According to DFT (PBEsol), CoNiGeSi in No. 4 (under biaxial strain of +3% in the (010) plane) has an average volume per atom of 12.0 Å3/atom.
According to PET-OMat-S+D3(BJ) (machine-learned potential), In2Ga3P5 in No. 160 has a lowest optical-branch frequency at the BZ center (negative for an imaginary mode) of 39.92 1/cm.
According to DFT (PBEsol), SrCaTiFeO6 in No. 216 has a magnetization M of 0.20 μB/atom.
At the DFT (PBEsol) level, Mn3S2Se in No. 119 (AFM stacking of FM (100) layers) shows an average volume per atom of 20.4 Å3/atom.
According to optB88-vdW, La2Cl3I3 in No. 38 has an E_form of -2.32 eV per atom.
At the DFT (PBE) level, hexagonal CuSe (under biaxial strain of +3% in the (0001) plane) shows a computed band-gap energy of 0.00 eV.
At the DFT (PBE) level, alpha-Zr in No. 194 ([0001], [1-100] shear strain component = +3.38%) shows an average DOS within approximately ±0.2 eV of the Fermi level of 1.028 states/eV per atom, a mean Fermi speed of 3.178 10⁵ m/s, a strain energy of 2.120 meV/atom and a shearing stress (τ) of 0.870 GPa.
At the DFT (PBEsol) level, FeCl2 in No. 12 ([010] axis strained uniaxially by +1%) (remark: not the ground state; doubtful) shows an average DOS within approximately ±0.4 eV of the Fermi level of 0.963 states/eV per atom.
At the HSE06@PBE level, MgCdZn4O6 in No. 156 (under uniaxial strain of +1.5% in the [1-100] direction, other dimensions fixed) shows a computed band-gap energy of 1.79 eV.
According to DFT (PBEsol), Zn4S2SeTe in P3m1 (remark: doubtful: the gap is so narrow that the bands may be inverted) has an electron band mass of 0.12 m_0.
According to rigid-ion Morse (force field), SnGe2O6 in No. 15 (under biaxial strain of -0.5% in the (001) plane) has an average volume per atom of 13.6 Å3/atom.
At the DFT (PBEsol) level, cubic perovskite CsMgF3 (under biaxial strain of +1.6% in the (001) plane) shows an ε(0) of 8.0.
At the r2SCAN meta-GGA level, a two-dimensional crystal of NbWTe4 shows an average DOS within approximately ±0.2 eV of the Fermi level of 0.585 states/eV per atom.
At the MACE-MPA-0 (machine-learned potential) level, Hf3Ta2Al3 in No. 193 shows a G_VRH of 57.22 GPa, a Young's modulus E in the Hill approximation of 150.9 GPa, a C11 of 212.8 GPa, a C12 of 122.7 GPa, a C13 of 83.17 GPa and a C33 of 241.8 GPa.
According to r2SCAN meta-GGA, VNbCN in No. 160 (under biaxial strain of -2.4% in the (0001) plane) has an average DOS within approximately ±0.2 eV of the Fermi level of 0.397 states/eV per atom, a mean Fermi speed of 4.995 10⁵ m/s, a strain energy of 22.84 meV/atom and a mean in-plane stress (negative in compression) of -15.48 GPa.
According to DFT (PBE), NiPt in No. 166 (under biaxial strain of +1% in the (0001) plane) has an average DOS within approximately ±0.2 eV of the Fermi level of 1.484 states/eV per atom, a mean Fermi speed of 3.194 10⁵ m/s, a spin polarization around the Fermi energy of -65.57 %, a highest spin magnetic moment among all atomic sites of 0.783 μ_B and a mean in-plane stress (negative in compression) of 3.898 GPa. In experiments on unstrained Ni0.5Pt0.5 (alloy, Fm-3m), the ordered moment is 0.28 μB (for Ni, magnetic diffuse neutron scattering).
At the RPBE+D3 level, GeSi3O8 in No. 71 (under biaxial strain of +2.25% in the (001) plane) shows an average volume per atom of 8.8 Å3/atom.
According to PBE+D3(BJ), Mo2S3Te in P3m1 has an average volume per atom of 18.8 Å3/atom.
According to PBE+D3, Ca2Sb in No. 139 (same cell size and shape as Ca2Bi) has a computed band-gap energy of 0.00 eV.
At the MS2 level, zinc-blende BP shows a computed lowest direct band-gap energy E_dir of 4.204 eV. When BP (F-43m) is measured, the smallest direct gap is 4.25 eV (film, photo- and electroreflectance).
According to DFT (PBE), B3Al2Sb5 in C2 has an average volume per atom of 22.6 Å3/atom.
At the PET-OMat-S (machine-learned potential) level, In2AuSb3 in Cm (P1 order) shows an average volume per atom of 34.2 Å3/atom.
At the DFT (PBE) level, Fe2Co3Pd3 in No. 47 shows a magnetization M of 1.51 μB/atom.
According to PET-OMat-S (machine-learned potential), Mn2SeTe in P-6m2 (-1.2% biaxial strain in the (0001) plane) has an average volume per atom of 20.9 Å3/atom.
According to MACE-MPA-0 (machine-learned potential), Ag2PdO2 in No. 71 (under biaxial strain of +3.6% in the (001) plane) has a strain energy of 15.84 meV/atom and a mean in-plane stress (negative in compression) of 4.751 GPa.
At the DFT (PBE) level, Sn5Ge7 in P3 (+1.2% shear strain between [0001] and [11-20]) shows an average nearest-neighbor distance ⟨d_NN⟩ of 2.598 Å, a shortest Sn–X distance (X in the first shell) of 2.630 Å and a d_max from Sn to its first coordination shell of 2.808 Å.
According to MACE-MPA-0 (machine-learned potential), FeCo2NiAl8 in No. 123 (external pressure of 4 GPa) has an average volume per atom of 14.6 Å3/atom.
According to SCAN, magnesite (MgCO3) in No. 167 has an average volume per atom of 9.1 Å3/atom. Measurements on it find a volume of 9.32 Å³/atom (diffraction).
At the MACE-MPA-0 (machine-learned potential) level, CoNiSn2 in No. 164 (remark: without LO-TO splitting) shows a highest optical phonon frequency at Γ of 207 1/cm.
According to DFT (PBE), Hf4Sn2SiGeO16 in No. 47 (under uniaxial strain of +1% in the [010] direction, other dimensions fixed) has an average nearest-neighbor distance ⟨d_NN⟩ of 1.971 Å, a shortest Si–X distance (X in the first shell) of 1.843 Å and a d_max from Si to its first coordination shell of 1.967 Å.
According to PET-OMat-S (machine-learned potential), ScMgBiSb in No. 129 has an average volume per atom of 25.3 Å3/atom.
According to DFT (PBEsol), PbSiC2 in No. 25 has a mass density of 7.078 g/cm³, an average nearest-neighbor distance ⟨d_NN⟩ of 1.892 Å, a lattice parameter a of 2.672 Å, a lattice parameter b of 3.117 Å, a c lattice constant of 7.304 Å and a Pb-site bond length averaged over the 2 nearest neighbours of 2.546 Å.